C₇H₉NO₂S in P1, #1
functional: HSE06+D3
calculated band gap: 5.20 eV

HgO in P6₃mc, #186
functional: WC
calculated band gap: 0.00 eV
lab value: HgO (Pnma): band gap 1.9 eV (powder)

C₁₃H₁₆Ru in P1̄, #2
functional: DD-RSH-CAM
calculated band gap: 5.57 eV

HgS in I4̄m2, #119
functional: PBEsol
calculated band gap: 0.00 eV
lab value: HgS (α (trigonal)): band gap 2.0 eV

Sc₂CoAl in P4/mmm, #123, keeping the Sc₂CoIn lattice
functional: MGGAC
calculated band gap: 0.00 eV

SnPtSSe3 in Pm
functional: GW (G0W0@r²SCAN)
calculated band gap: 1.39 eV

Na₄GaBr₅ in C2/m, #12
functional: OFR2
calculated band gap: 3.56 eV

CaCo₃CuB in P6/mmm, #191
functional: PBEsol
calculated band gap: 0.00 eV

Fe4Pt in I4/m, spins up-up-down
functional: PBEsol
calculated band gap: 0.00 eV

Mg2LaSmCu4 in P-6m2, +1% uniaxial strain along [0001]
functional: HSE06
calculated band gap: 0.00 eV

monoclinic ZnWO₄, +2% axial strain along [001] at fixed cross-section
functional: HSE06
calculated band gap: 4.46 eV

CaPuO₄ in R3̄m, #166
functional: PBEsol
remark: doubtful
calculated band gap: 0.00 eV

Ba₃P₂O₂Se₆ in P3̄m1, #164, keeping the Ba₃P₂O₂S₆ lattice
functional: evGW0@r²SCAN
calculated band gap: 2.27 eV

K₃InF₆ in I4/m, #87
functional: r²SCAN0
calculated band gap: 8.72 eV

Kr in P6₃/mmc, #194
functional: B3PW91
calculated band gap: 9.22 eV
lab value: Kr (solid): band gap 11.6 eV (between occupied and unoccupied single-particle bands)

HfNbLiCuSn₄ in Pmm2, #25
functional: AM05
calculated band gap: 0.00 eV